Formula  Symmetry  Theory  Shear modulus G [GPa]  Young's modulus of elasticity [GPa]  expt.
TiSiAs  P4/nmm  r2SCAN  100  241  -
NaY11Zr3TcO24  P1  r2SCAN  59  155  -
CsMgP (cesium magnesium phosphide)  P4/nmm  r²SCAN+rVV10  21  51  -
Rh-Bi compound Rh3Bi4  C2/m  r²SCAN+rVV10  32  86  -
NbGa2Al  I-4m2  r²SCAN+rVV10  109  260  -
Na3Ga3W2O12 (sodium gallium tungsten oxide)  Ia-3d  r2SCAN  61  154  -
Zn2Ti5O12 (zinc titanium oxide)  C2/m  r2SCAN  70  186  -
Co2Ga4O9 (cobalt gallium oxide)  C2/m  r²SCAN+U  88  230  -
1T-manganese dioxide  -  r²SCAN+U  43  104  -
Na2TlHf6N9 (sodium thallium hafnium nitride)  P-31m  PBEsol  79  199  -
La-Pt-Hg compound LaPt4Hg  F-43m  LDA  72  192  -
Hf3Ge2SiO12  C2/c  r2SCAN  107  279  -
Fe-Pd compound Fe3Pd5  Cmmm  r2SCAN  66  177  -
gupeiite (triiron silicide)  -  r2SCAN  49  136  shear modulus 88 GPa (experimental value quoted from Rausch and Kayser), Young's modulus 228 GPa (experimental value quoted from Rausch and Kayser)
Zr-Ni-Sn compound Zr2Ni2Sn  P42/mnm  r2SCAN  69  178  -
HfOI2  Immm  r2SCAN  19  48  -
Ba2CaWO6  Fm-3m  r2SCAN  71  179  -
Li3Zr2Ir4Te12  P2/m  r²SCAN+D4  19  49  -
strontium pyrotantalate (Sr2Ta2O7)  Cmc21  r²SCAN+rVV10  74  184  -
Sr21B6N20  P1  r2SCAN  18  49  -
Mo8Si15Sb  P4mm  r2SCAN  178  417  -
LaSiAsO6  P312  r2SCAN  80  210  -
Pd-Au-Al compound PdAu17Al36  P4/mmm  r2SCAN  45  121  -
Zr6CN5  C2/m  r2SCAN  164  405  -